Simulation summary

Crystal  Symmetry  Case  Theory  Calculated band gap [eV]  experimental value
Al4BNP4  R3m  -  HSE06  1.24  -
BaCa2Bi2  #164  -  HISS  1.79  -
ordered In0.75Ga0.25Se0.5S0.5  #160  uniaxial strain ε = -1.5% along [11-20]  DD-RSH-CAM+SOC  1.87  -
A-lanthanum(III) oxide  -  -  r2SCAN  4.23  band gap 5.8 eV (hexagonal)
Na2CoSnO4  #10  -  HSE06  2.93  -
cubic antiperovskite Ca3GeO  Pm-3m  -  PBEsol  0.00  Ca3GeO (Imma): band gap 0.8 eV (powder, diffuse reflectance)
TiTa2AlC2  #194  lattice fixed to that of TiMo2AlC2  optPBE-vdW  0.00  -
VRuAs  #216  -  HSE12s  1.18  -
BaSeBr  Immm  -  HSE06  2.72  -
chalcopyrite CuAlSe2  I-42d  +2% biaxial strain in the (100) plane  SCAN+rVV10  1.33  unstrained CuAlSe2 (chalcopyrite, I-42d): band gap 2.67 eV (298 K)
Ag2Zn3  R-3m  -  PBEsol  0.00  -
cubic spinel zinc orthogermanate  #227  -  HSE06  3.45  Zn2GeO4 (R-3): band gap 4.68 eV
MgCdSe2  R3m  -1.2% uniaxial strain along [0001]  HSE06  2.32  -
L12 ScIr3  #221  -  HSE12  0.00  -
Li3ClIBr  #9  -  r2SCAN  5.08  -
ordered Cd0.5Zn0.5Se  #26  -  HSE06  1.88  Cd0.5Zn0.5Se (alloy, F-43m): band gap 2.1 eV (experimental value quoted from Adachi's 2009 compilation)